Simulation summary

NiAs-type CuSn (P63/mmc) by PET-MAD-S 1.6 (machine-learned potential) → formation enthalpy 0.02 eV/atom
ordered Sn0.2Si0.8C (I-4), at 3 GPa by GGA-PBEsol → calculated band gap 1.53 eV
ordered Mo0.25W0.75S2, 2D sheet by HSEsol → electron affinity (EA) 3.81 eV
w-AlN by r²SCAN (remark: without LO-TO splitting) → highest optical phonon frequency at Γ 743 cm^-1; vs experiment: AlN (F-43m): highest zone-centre phonon = 646 cm⁻¹ (film, infrared spectroscopic ellipsometry)
wurtzite CdSe by PET-MAD-S 1.6 (machine-learned potential) → frequency of the lowest Γ-point optical mode (negative values denote imaginary frequencies) 40.15 cm^-1
CuIO3 (P63) by GGA-PBE (remark: doubtful) → direction-averaged hole mass m_h (harmonic mean) 2.220 m₀
MnRh (Pm-3m), -1% biaxial strain in the (001) plane by GGA-PBEsol → volume 13.2 Å³ per atom; vs experiment: unstrained MnRh (Pm-3m): volume = 14.10 Å³/atom (diffraction)
wurtzite CuCl (P63mc) by PBE+D3(BJ) (remark: doubtful: the result may have an error that comes from the set-up or the analysis) → c44 8.12 GPa, Hill-averaged Poisson ratio 0.411, speed of sound (longitudinal, polycrystalline) 3.620 km s⁻¹, aggregate shear-wave velocity V_S 1.408 km s⁻¹, Debye temperature from elastic constants 178.1 K; vs experiment: CuCl (F-43m): Debye temperature = 179 K; CuCl (zincblende, F-43m): Poisson's ratio = 0.396 (Hill average from single-crystal stiffnesses, ultrasonic pulse), longitudinal speed of sound = 3.512 km/s (Hill average from single-crystal stiffnesses, ultrasonic pulse), transverse speed of sound = 1.456 km/s (Hill average from single-crystal stiffnesses, ultrasonic pulse)
CuZn4O5 (R3m) by GGA-PBEsol → net spin moment 0.04 μB/atom
CoAg2Cu (R3m), uniaxial [0001] strain of -3% by GGA-PBEsol → calculated band gap 0.00 eV
Ge5Si (Imm2) by MACE-MPA-0 (machine-learned potential) → volume 22.8 Å³ per atom
MgZn2O3 (C2/m), uniaxial [100] strain of +1.6% by LDA → volume 9.5 Å³ per atom